[PBEsol] ordered W0.5Mo0.5Co3 (P-6m2): volume = 11.1 Å³/atom
[PET-OMat-S (machine-learned potential)] LuNbO4 (P-4m2), at 10 GPa: volume = 10.8 Å³/atom
[PET-OMAD-S (machine-learned potential)] BaCaTi2O6 (P4/mmm), +1% uniaxial strain along [110]: volume = 12.0 Å³/atom
[PBE] Ba3Cd2As4 (C2/m), -0.5% (100) biaxial strain: volume = 30.3 Å³/atom [lab value: unstrained Ba3Cd2As4 (C2/m): volume = 29.56 Å³/atom (296 K, diffraction)]
[PET-OMAD-S (machine-learned potential)] TaC (F-43m): volume = 13.8 Å³/atom [lab value: TaC (Fm-3m): volume = 11.04 Å³/atom (diffraction)]
[PBEsol] La2NiAlO6 (P4/mmm): volume = 10.8 Å³/atom
[PBE+D3(BJ)] ordered Mg0.5Zn0.5Cl2 (C2/m), +2.4% (100) biaxial strain: volume = 22.3 Å³/atom
[PBEsol] Ge3HfO8 (Immm), -0.75% axial strain in the [010] direction: volume = 10.2 Å³/atom
[PBE] K2TaNbO6 (R3m), -4.5% biaxial strain in the (11-20) plane: volume = 12.5 Å³/atom
[PBEsol] SbVSe2Te2 (P2/m), +2% (100) biaxial strain: volume = 26.0 Å³/atom
[rev-vdW-DF2] Cs2CaSnBr6 (P4/mmm): volume = 38.8 Å³/atom
[PBEsol] HfSnO4 (P2_1/c): volume = 12.3 Å³/atom